First-principles data

crystal; space group; system; theory; remark; ΔE_f [eV per atom]; lab value
Cs₂LiAgCl₄; P4mm; -; PBEsol; -; -1.61; -
MnS₂ (manganese disulfide); Pnnm; -; LDA; "not the ground state; doubtful: it includes the strain energy of another functional's geometry"; -0.84; MnS2 (hauserite, Pa-3): formation enthalpy -223.8 kJ/mol (298.15 K)
YHo₃N₄; Pm3̄m; -; PBEsol; -; -1.76; -
post-perovskite CaRhO₃; -; -; PBEsol; -; -1.83; -
B6N5Sb; R32; -; rVV10; -; -0.33; -
ordered Cd₀.₅Mg₀.₅S₀.₅Se₀.₅; R3m; -; PBEsol; -; -0.95; -
ordered In₀.₂₅Al₀.₇₅P₀.₅Sb₀.₅; Pm; -; PBE+D3; doubtful: it includes the strain energy of another functional's geometry; -0.27; -
TiNbVN3; C2/m; -; PBE; -; -1.22; -
TiNb₃N₂; Imm2; -; AM05; -; -1.16; -
ordered Ba₀.₅Sr₀.₅RuO₃; Imm2; -; revTPSS; doubtful: it includes the strain energy of another functional's geometry; -1.76; -
SrAl₂HfO₆; P4/mmm; -; PBEsol; -; -3.06; -
ordered Sn₁.₅Si₁.₅Ge₂C; Pmm2; -; r2SCAN; -; 0.41; -
BaSr₂Ru₃O₉; P4/mmm; -; SevenNet-0 (machine-learned potential); -; -1.76; -
famatinite-type Cu₃AsSe₄; -; -; PET-OMat-S (machine-learned potential); -; -0.15; formation enthalpy -157.2 kJ/mol (298 K, EMF)
NiFe2; Fm-3m; -; PET-OMat-S (machine-learned potential); -; 0.48; -
SnC₇; P4̄3m; -; PET-OMAD-S+D3(BJ) (machine-learned potential); -; 1.26; -
PbHf₂W₂S₆; P4/mmm; -; PET-OMAD-S (machine-learned potential); -; -0.72; -
Si₂CGe; P4̄m2; -; r2SCAN; -; 0.29; -
Pd₂In; P6₃/mmc; -; r2SCAN; -; -0.53; Pd2In (Pnma): formation enthalpy -181.2 kJ/mol (powder, 320 K, liquid-tin solution calorimetry)
CaCu₅; P6/mmm; -; LDA; doubtful: it includes the strain energy of another functional's geometry; -0.08; -
ordered In₀.₄Ga₀.₆N; R3m; -; PBEsol; -; -0.27; -
InGa₂Sb₃As₂P₄; P1; -; PET-MAD-S 1.6 (machine-learned potential); -; 0.00; -
In₇P₅As₂; C2; ordered C2 structure with 43% unlike-atom pairs; PBEsol; -; -0.20; -
MnAl₃O₆; R3; -; PBE; doubtful: it includes the strain energy of another functional's geometry; -2.64; -
ZnHg3Se4; P-43m; -; r2SCAN; -; -0.39; -
Sn₃BiSb₅Te₁₂; -; ultrathin sheet; r2SCAN+rVV10; doubtful: it includes the strain energy of another functional's geometry; -0.14; -
ZrGe₂SiO₈; Cmm2; -; LDA; -; -2.60; -
TiMo₆; Fmmm; -; SevenNet-l3i5 (machine-learned potential); -; -0.04; -
HfSiC₂; R3m; -; SCAN; -; -0.12; -
TaSiGe₂; P4̄m2; -; PBE; doubtful: the cell's symmetry or starting geometry may have kept it from a lower structure; 0.68; -
Pb₃HfTi₂O₉; Cmmm; -; PBE; -; -2.38; -
skippenite (Bi₂Se₂Te); -; -; r2SCAN+rVV10; doubtful: it includes the strain energy of another functional's geometry; -0.35; formation enthalpy -128 kJ/mol